{"compound": "tantalum", "space_group": "Im-3m", "method": "GGA-PBEsol", "density [g/cm³]": 17.02, "mean distance to the nearest neighbour [Å]": 2.841, "lattice constant a [Å]": 3.281, "mean distance from Ta to its 8 nearest neighbours [Å]": 2.841, "lab value": "density 16654 kg/m³ (bcc, 293 K), a = 3.3 Å (bcc, 298 K)"}
{"compound": "B1 magnesium oxide", "system": "(001)-plane biaxial strain: +2.4%", "method": "GGA-PBEsol", "density [g/cm³]": 3.454, "mean distance to the nearest neighbour [Å]": 2.079, "shortest distance from Mg to its first shell of neighbours [Å]": 2.079, "longest distance from Mg to its first shell of neighbours [Å]": 2.159, "strain normal to the (001) plane [%]": -1.396, "lab value": "unstrained MgO (periclase, Fm-3m): density 3.58 g/cm³ (298 K)"}
{"compound": "cubic potassium antimonide", "space_group": "Fm-3m", "method": "r²SCAN", "density [g/cm³]": 2.626, "mean distance to the nearest neighbour [Å]": 3.662, "lattice constant a [Å]": 8.456, "mean distance from the K site to its 8 nearest neighbours [Å]": 3.662, "lab value": "density 2.59 g/cm³ (cubic, X-ray density), a = 8.49 Å"}
{"compound": "antifluorite rubidium selenide", "space_group": "Fm-3m", "system": "(001)-plane biaxial strain: -0.75%", "method": "r²SCAN", "density [g/cm³]": 3.208, "mean distance to the nearest neighbour [Å]": 3.476, "shortest distance from Rb to its first shell of neighbours [Å]": 3.476, "longest distance from Rb to its first shell of neighbours [Å]": 3.476, "strain normal to the (001) plane [%]": 0.605, "lab value": "unstrained Rb2Se (Fm-3m): density 3.22 g/cm³"}
{"compound": "rock-salt barium telluride", "system": "-0.75% uniaxial strain parallel to [110]", "method": "GGA-PBEsol", "density [g/cm³]": 5.259, "mean distance to the nearest neighbour [Å]": 3.469, "shortest distance from Ba to its first shell of neighbours [Å]": 3.469, "longest distance from Ba to its first shell of neighbours [Å]": 3.476, "mean transverse strain [%]": 0.239, "lab value": "unstrained BaTe (Fm-3m): density 5.13 g/cm³ (298 K)"}
{"compound": "breithauptite (nickel antimonide)", "space_group": "P63/mmc", "method": "GGA-PBEsol", "density [g/cm³]": 8.900, "mean distance to the nearest neighbour [Å]": 2.564, "lattice constant a [Å]": 3.915, "lattice constant c [Å]": 5.072, "mean distance from the Sb site to its 6 nearest neighbours [Å]": 2.592, "lab value": "density 8.639 g/cm³ (breithauptite, niccolite type, 298 K, X-ray diffraction), a = 3.95 Å (NiAs type)"}
{"compound": "BaSr3O4", "space_group": "Pm-3m", "method": "GGA-PBEsol", "density [g/cm³]": 5.365, "mean distance to the nearest neighbour [Å]": 2.619, "lattice constant a [Å]": 5.237, "mean distance from Sr to its 6 nearest neighbours [Å]": 2.619, "mean distance from Ba to its 6 nearest neighbours [Å]": 2.619}
{"compound": "D022 TaNi3", "space_group": "I4/mmm", "method": "GGA-PBEsol", "density [g/cm³]": 12.45, "mean distance to the nearest neighbour [Å]": 2.536, "lattice constant a [Å]": 3.587, "lattice constant c [Å]": 7.402, "mean distance from the Ni site to its 12 nearest neighbours [Å]": 2.563, "lab value": "a = 3.627, c = 7.455 Å (diffraction)"}
{"compound": "rutile SnO2", "space_group": "P42/mnm", "system": "started as Pnnm", "method": "GGA-PBEsol", "density [g/cm³]": 6.830, "mean distance to the nearest neighbour [Å]": 2.067, "lattice constant a [Å]": 4.773, "lattice constant c [Å]": 3.217, "shortest distance from Sn to another atom [Å]": 2.067, "lab value": "density 7 g/cm³ (cassiterite, synthetic), a = 4.74, c = 3.187 Å (powder, room-temperature XRD)"}
{"compound": "D019 trititanium aluminide", "method": "r²SCAN", "density [g/cm³]": 4.277, "mean distance to the nearest neighbour [Å]": 2.817, "lattice constant a [Å]": 5.747, "lattice constant c [Å]": 4.631, "mean distance from the Al site to its 12 nearest neighbours [Å]": 2.851, "lab value": "density 4.23 g/cm³ (DO19), a = 5.77, c = 4.62 Å (DO19)"}
{"compound": "AlNb", "space_group": "P-3m1", "method": "GGA-PBEsol", "density [g/cm³]": 5.864, "mean distance to the nearest neighbour [Å]": 2.817, "lattice constant a [Å]": 2.896, "lattice constant c [Å]": 9.349, "mean distance from the Nb site to its 12 nearest neighbours [Å]": 2.914}
{"compound": "ZnCdS2", "space_group": "P63mc", "method": "GGA-PBEsol", "density [g/cm³]": 4.582, "mean distance to the nearest neighbour [Å]": 2.371, "lattice constant a [Å]": 3.941, "mean distance from the Cd site to its 4 nearest neighbours [Å]": 2.492}
{"compound": "ZnCdTe2", "space_group": "P-4m2", "method": "GGA-PBEsol", "density [g/cm³]": 5.796, "mean distance to the nearest neighbour [Å]": 2.686, "lattice constant a [Å]": 4.428, "lattice constant c [Å]": 6.326, "mean distance from the Te site to its 4 nearest neighbours [Å]": 2.723}
{"compound": "In3STe2", "space_group": "P-3m1", "method": "GGA-PBEsol", "density [g/cm³]": 6.558, "mean distance to the nearest neighbour [Å]": 2.933, "lattice constant a [Å]": 4.237, "lattice constant c [Å]": 10.29, "mean distance from the In site to its 6 nearest neighbours [Å]": 2.992}
{"compound": "SrCd2As2", "space_group": "P-3m1", "method": "GGA-PBEsol", "density [g/cm³]": 6.110, "mean distance to the nearest neighbour [Å]": 2.799, "lattice constant a [Å]": 4.444, "lattice constant c [Å]": 7.347, "mean distance from the Sr site to its 6 nearest neighbours [Å]": 3.150, "lab value": "a = 4.46, c = 7.42 Å"}
{"compound": "TiMoSi", "space_group": "P3m1", "method": "GGA-PBEsol", "density [g/cm³]": 6.128, "mean distance to the nearest neighbour [Å]": 2.533, "lattice constant a [Å]": 3.095, "lattice constant c [Å]": 5.616, "mean distance from the Si site to its 6 nearest neighbours [Å]": 2.555}
{"compound": "Al3RuPtRh", "space_group": "P4mm", "method": "GGA-PBEsol", "density [g/cm³]": 9.863, "mean distance to the nearest neighbour [Å]": 2.562, "lattice constant a [Å]": 3.025, "lattice constant c [Å]": 8.830, "mean distance from the Ru site to its 8 nearest neighbours [Å]": 2.549}
{"compound": "B1 calcium selenide", "system": "(001)-plane biaxial strain: -1%", "method": "GGA-PBEsol", "density [g/cm³]": 3.981, "mean distance to the nearest neighbour [Å]": 2.904, "shortest distance from Ca to its first shell of neighbours [Å]": 2.904, "longest distance from Ca to its first shell of neighbours [Å]": 2.943, "strain normal to the (001) plane [%]": 0.324, "lab value": "unstrained CaSe (B1, Fm-3m): density 3.77 g/cm³"}
{"compound": "HgRb2O2", "space_group": "I4/mmm", "method": "GGA-PBEsol", "density [g/cm³]": 5.564, "mean distance to the nearest neighbour [Å]": 2.287, "lattice constant a [Å]": 4.118, "lattice constant c [Å]": 14.20, "mean distance from the Rb site to its 5 nearest neighbours [Å]": 2.900, "lab value": "a = 4.13, c = 14.19 Å (powder, diffraction)"}
{"compound": "TaMo2C2N", "space_group": "P-3m1", "method": "GGA-PBEsol", "density [g/cm³]": 10.97, "mean distance to the nearest neighbour [Å]": 2.156, "lattice constant a [Å]": 3.052, "lattice constant c [Å]": 7.710, "mean distance from the Mo site to its 6 nearest neighbours [Å]": 2.179}
{"compound": "KLi3F4", "space_group": "Pm-3m", "method": "GGA-PBEsol", "density [g/cm³]": 2.307, "mean distance to the nearest neighbour [Å]": 2.304, "lattice constant a [Å]": 4.608, "mean distance from Li to its 6 nearest neighbours [Å]": 2.304, "mean distance from K to its 6 nearest neighbours [Å]": 2.304}
{"compound": "zinc telluride", "space_group": "R3m", "method": "GGA-PBEsol", "density [g/cm³]": 5.739, "mean distance to the nearest neighbour [Å]": 2.626, "lattice constant a [Å]": 4.291, "lattice constant c [Å]": 10.50, "shortest distance from Zn to another atom [Å]": 2.626, "lab value": "ZnTe (sphalerite, F-43m): density 5.668 g/cm³"}
{"compound": "NaCl-type yttrium monoselenide", "system": "(001)-plane biaxial strain: -2%", "method": "GGA-PBEsol", "density [g/cm³]": 6.286, "mean distance to the nearest neighbour [Å]": 2.788, "shortest distance from Se to its first shell of neighbours [Å]": 2.788, "longest distance from Se to its first shell of neighbours [Å]": 2.853, "strain normal to the (001) plane [%]": 0.301}
{"compound": "beta-GaNi", "method": "GGA-PBEsol", "density [g/cm³]": 8.993, "mean distance to the nearest neighbour [Å]": 2.488, "lattice constant a [Å]": 2.873, "mean distance from the Ni site to its 8 nearest neighbours [Å]": 2.488, "lab value": "a = 2.886 Å (B2)"}
{"compound": "HgSnS2", "space_group": "P-4m2", "method": "GGA-PBEsol", "density [g/cm³]": 5.467, "mean distance to the nearest neighbour [Å]": 2.617, "lattice constant a [Å]": 4.305, "lattice constant c [Å]": 6.283, "mean distance from the Sn site to its 4 nearest neighbours [Å]": 2.771}
{"compound": "molybdenum monoboride", "space_group": "I41/amd", "method": "GGA-PBEsol", "density [g/cm³]": 8.711, "mean distance to the nearest neighbour [Å]": 2.084, "lattice constant a [Å]": 3.104, "lattice constant c [Å]": 16.90, "mean distance from the Mo site to its 7 nearest neighbours [Å]": 2.337, "lab value": "density 8.8 g/cm³ (α), a = 3.11 Å (MoB type)"}
{"compound": "Pt2Mo-type VNi2", "space_group": "Immm", "method": "GGA-PBEsol", "density [g/cm³]": 8.484, "mean distance to the nearest neighbour [Å]": 2.488, "lattice constant a [Å]": 2.492, "lattice constant b [Å]": 3.524, "lattice constant c [Å]": 7.504, "mean distance from the Ni site to its 12 nearest neighbours [Å]": 2.494, "lab value": "a = 2.559, b = 3.549, c = 7.641 Å (diffraction, on the paper's own axes)"}
{"compound": "iridium disulfide", "space_group": "P42/mnm", "method": "r²SCAN", "density [g/cm³]": 8.073, "mean distance to the nearest neighbour [Å]": 2.328, "lattice constant a [Å]": 5.348, "lattice constant c [Å]": 3.687, "mean distance from the S site to its 3 nearest neighbours [Å]": 2.341, "lab value": "IrS2 (Pnma): density 8.43 g/cm³ (298 K)"}
{"compound": "fluorite-type Ga2Au", "system": "-1.5% uniaxial strain parallel to [001]", "method": "GGA-PBEsol", "density [g/cm³]": 9.946, "mean distance to the nearest neighbour [Å]": 2.633, "shortest distance from Ga to its first shell of neighbours [Å]": 2.633, "longest distance from Ga to its first shell of neighbours [Å]": 2.633, "mean transverse strain [%]": 0.601}
{"compound": "B2 WTa", "method": "GGA-PBEsol", "density [g/cm³]": 18.34, "mean distance to the nearest neighbour [Å]": 2.779, "lattice constant a [Å]": 3.209, "mean distance from the W site to its 8 nearest neighbours [Å]": 2.779}
{"compound": "KSnSb", "space_group": "P63mc", "method": "GGA-PBEsol", "density [g/cm³]": 4.319, "mean distance to the nearest neighbour [Å]": 3.107, "lattice constant a [Å]": 4.365, "lattice constant c [Å]": 13.03, "mean distance from the Sb site to its 3 nearest neighbours [Å]": 2.899, "lab value": "a = 4.35, c = 13.141 Å (diffraction)"}
{"compound": "YKSe2", "space_group": "R-3m", "method": "GGA-PBEsol", "density [g/cm³]": 4.217, "mean distance to the nearest neighbour [Å]": 2.960, "lattice constant a [Å]": 4.147, "lattice constant c [Å]": 22.68, "mean distance from the Se site to its 3 nearest neighbours [Å]": 2.859}